Simulation summary

Calculations on tungsten trioxide [Pm-3m] (ε_[111] = +1.5%, uniaxial) with PET-MAD-S 1.6 (machine-learned potential) yield a volume of 13.7 Å3/atom. When unstrained WO3 (P21/c) is measured, the volume is 13.22 Å³/atom (diffraction).

With rev-vdW-DF2, we obtain for ordered Sn0.5Ge0.5S2 [P-3m1] a volume of 21.4 Å3/atom.